First-principles data

* monoclinic PdPtB (space group P2/m), +0.75% biaxial strain in the (001) plane: hybrid DFT (HSE06) density of states within about 0.2 eV of the Fermi level 0.208 states/eV per atom, energy relative to the unstrained cell 0.859 meV/atom, mean in-plane stress, positive in tension 1.378 GPa
* tetragonal Hf₄NbC₄ (space group I4/m), -2% biaxial strain in the (001) plane: DFT (PBEsol) density of states within about 0.2 eV of the Fermi level 0.452 states/eV per atom, energy relative to the unstrained cell 16.87 meV/atom, mean in-plane stress, positive in tension -10.39 GPa
* monoclinic La₃Au₂Sn₄ (space group C2/m): HSEsol+SOC density of states within about 0.2 eV of the Fermi level 0.408 states/eV per atom
* hexagonal Hf₆RhSn₂ (space group P6̄2m): vdW-DF-C09 density of states within about 0.2 eV of the Fermi level 0.817 states/eV per atom
* rhombohedral Pt₃Cu₄ (space group R3m), +3% biaxial strain in the (10-10) plane: vdW-DF2 density of states within about 0.2 eV of the Fermi level 0.492 states/eV per atom
* tetragonal La₂Pd₃CuIn₄ (space group P4̄m2): PBEsol+SOC density of states within about 0.2 eV of the Fermi level 0.690 states/eV per atom
* Pt7Co (space group Fm-3m): hybrid DFT (HSE06) density of states within about 0.2 eV of the Fermi level 0.510 states/eV per atom, spin polarisation near the Fermi level -13.00 %, largest spin moment on one atom 2.518 μB
* CoPt3 (space group Pm-3m), -0.5% uniaxial strain along [001]: LDA (VWN) density of states within about 0.2 eV of the Fermi level 1.381 states/eV per atom, mean Fermi velocity 3.381 10⁵ m/s, spin polarisation near the Fermi level -39.60 %, largest spin moment on one atom 1.865 μB; vs experiment: unstrained CoPt3 (Pm-3m): ordered moment 1.64 μB (for Co, polarized neutron diffraction)
* hexagonal CaPdSb (space group P6₃/mmc): DFT (PBEsol) density of states within about 0.2 eV of the Fermi level 0.875 states/eV per atom
* monoclinic SrMoF₆ (space group C2/m): DFT (PBEsol) density of states within about 0.2 eV of the Fermi level 0.865 states/eV per atom, spin polarisation near the Fermi level 100 %, largest spin moment on one atom 1.674 μB
* tetragonal HfRu₂Cu (space group P4/mmm): DFT (LDA) density of states within about 0.2 eV of the Fermi level 1.107 states/eV per atom, mean Fermi velocity 3.417 10⁵ m/s
* Ti3C2N (space group Immm), at 9 GPa: AM05 density of states within about 0.2 eV of the Fermi level 0.256 states/eV per atom
* monoclinic CoTi₂S₄ (space group C2/m), at 4 GPa: MS-PBEl density of states within about 0.2 eV of the Fermi level 0.558 states/eV per atom
* NiAs-type IrSn, +1.5% biaxial strain in the (11-20) plane: DFT (LDA) density of states within about 0.2 eV of the Fermi level 0.389 states/eV per atom, mean Fermi velocity 7.845 10⁵ m/s, energy relative to the unstrained cell 4.864 meV/atom, mean in-plane stress, positive in tension 2.626 GPa
* orthorhombic Ti₃HfC₄ (space group Cmmm), -1% biaxial strain in the (001) plane: DFT (r2SCAN) density of states within about 0.2 eV of the Fermi level 0.129 states/eV per atom, energy relative to the unstrained cell 4.036 meV/atom, mean in-plane stress, positive in tension -5.899 GPa
* hexagonal HfCuSi (space group P6₃/mmc): DFT (LDA) density of states within about 0.2 eV of the Fermi level 0.325 states/eV per atom
* MoMg6 (space group Fm-3m): revTPSS density of states within about 0.2 eV of the Fermi level 0.927 states/eV per atom
* cubic CaPb₃ (space group Pm3̄m): DFT (r2SCAN) (remark: doubtful) density of states within about 0.2 eV of the Fermi level 0.479 states/eV per atom, mean Fermi velocity 4.922 10⁵ m/s
* tetragonal V₃Nb₂Al (space group P4/mmm): hybrid DFT (HSE06) density of states within about 0.2 eV of the Fermi level 0.708 states/eV per atom
* LaCuInGa2 (space group Imm2): DFT (r2SCAN) density of states within about 0.2 eV of the Fermi level 0.276 states/eV per atom
* tetragonal Fe₇Pb (space group I4/mmm): DFT (PBEsol) density of states within about 0.2 eV of the Fermi level 0.767 states/eV per atom, spin polarisation near the Fermi level -19.35 %, shear modulus (Hill average) 68.99 GPa, Young's modulus (Hill average) 182.7 GPa, elastic constant C11 283.0 GPa, elastic constant C12 78.76 GPa
* tetragonal Al₄Co₅ (space group I4/mmm): DFT (r2SCAN) density of states within about 0.2 eV of the Fermi level 0.463 states/eV per atom, spin polarisation near the Fermi level -40.38 %, largest spin moment on one atom 1.668 μB
* orthorhombic MoIrCo₅Al (space group Amm2): GAM density of states within about 0.2 eV of the Fermi level 1.372 states/eV per atom
* tetragonal W₂FeB₂ (space group P4/mbm), +1% uniaxial strain along [001]: DFT (PBEsol) density of states within about 0.2 eV of the Fermi level 0.514 states/eV per atom, spin polarisation near the Fermi level -44.49 %, largest spin moment on one atom 1.504 μB, orbital moment of the most magnetic element 0.105 μB, energy relative to the unstrained cell 1.110 meV/atom, uniaxial stress, positive in tension 3.286 GPa
* rhombohedral HfTi₂Cr₂N₅ (space group R3m), +2.4% biaxial strain in the (0001) plane, other dimensions held: DFT (PBEsol) density of states within about 0.2 eV of the Fermi level 0.358 states/eV per atom, spin polarisation near the Fermi level -5.35 %, largest spin moment on one atom 2.329 μB, energy relative to the unstrained cell 20.86 meV/atom, mean in-plane stress, positive in tension 14.32 GPa
* η-AuSn4 (space group Ccce), +6.75% shear strain between [100] and [010]: SOGGA density of states within about 0.2 eV of the Fermi level 0.436 states/eV per atom
* cubic Nb₇Co (space group Im3̄m): r2SCAN-L density of states within about 0.2 eV of the Fermi level 1.039 states/eV per atom, spin polarisation near the Fermi level 5.09 %, largest spin moment on one atom 1.138 μB
* A15 Ti₃Ir: BLYP density of states within about 0.2 eV of the Fermi level 1.452 states/eV per atom
* Ti3Co2Au3 (space group P-62m), +3.38% shear strain between [11-20] and [0001]: r2SCAN-L density of states within about 0.2 eV of the Fermi level 0.734 states/eV per atom
* V4FeIr5 (space group P4/mmm): DFT (PBEsol) density of states within about 0.2 eV of the Fermi level 1.127 states/eV per atom, spin polarisation near the Fermi level 3.45 %, largest spin moment on one atom 2.261 μB, magnetocrystalline anisotropy (positive for an easy axis) -0.173 meV/atom, magnetocrystalline anisotropy per volume (positive for an easy axis) -2.085 MJ/m³, orbital moment of the most magnetic element 0.048 μB
* hexagonal CoIn₈ (space group P6̄2m): DFT (LDA) density of states within about 0.2 eV of the Fermi level 0.486 states/eV per atom
* tetragonal MgHfTiAg (space group P4mm): hybrid DFT (HSE06) density of states within about 0.2 eV of the Fermi level 0.267 states/eV per atom, mean Fermi velocity 5.930 10⁵ m/s